{"compound": "C49 TiSi2", "system": "uniaxially strained by +1% along [010]", "experiment": "TiSi2 (Cmcm): a = 3.55, b = 13.49, c = 3.55 Å (film, X-ray diffraction, on the paper's own axes); unstrained TiSi2 (C49, Cmcm): density = 3.85 g/cm³ (X-ray)", "method": "DFT-PBE", "length of lattice vector a [Å]": 3.540, "lattice parameter b [Å]": 13.69, "cell length c [Å]": 3.574, "crystal density [g/cm³]": 3.990, "average nearest-neighbour interatomic distance [Å]": 2.502, "shortest Ti–neighbor distance in the first coordination shell [Å]": 2.590}